Q: What does PBEsol give for Mg3Zn5S5Se3 in P3m1?
A: The elastic modulus C13 is 40.81 GPa, the elastic modulus C33 is 113.1 GPa, the elastic modulus C44 is 20.46 GPa, the Voigt-Reuss-Hill Poisson ratio ν_VRH is 0.330, the longitudinal sound velocity vl (polycrystalline) is 5.054 km/s and the speed of sound (shear waves, polycrystal) is 2.546 km/s.

Q: What does r²SCAN give for Ag2SnF6 in P-31m?
A: The static k value is 6.6.

Q: What does r²SCAN give for SrMgAu2Sn in I-4m2?
A: The enthalpy of formation is -0.66 eV/atom.

Task: estimate the PBEsol result for Ge3SSe2 in C2/c.
Answer: enthalpy of formation -0.25 eV/atom

Task: estimate the PET-OMat-S+D3(BJ) (machine-learned potential) result for ordered Cd0.25Hg0.25Zn0.5Te in P-42m.
Answer: lowest zone-center optical phonon frequency (negative if imaginary) 21.10 cm-1, average lattice thermal conductivity at 300 K 2.051 W/(m K), κ_lat ⊥ c at 300 K 2.146 W/(m K), c-axis lattice thermal conductivity at 300 K 1.861 W/(m K) and isotopically pure lattice thermal conductivity κ_pure at 300 K, averaged over x, y and z 2.072 W/(m K)

Q: What does r²SCAN give for ScInAuAl in Pmmm (in the ScInGaAl lattice) (remark: without LO-TO splitting)?
A: The highest optical phonon frequency at Γ is 288 cm-1.

Task: estimate the r²SCAN result for barium dioxide in Immm.
Answer: volume per atom 18.3 Å³/atom
Experiment gives BaO2 (I4/mmm) a volume of 16.52 Å³/atom (diffraction).

Task: estimate the MACE-MPA-0 (machine-learned potential) result for ScAlTa2O8 in Cmmm.
Answer: enthalpy of formation -3.18 eV/atom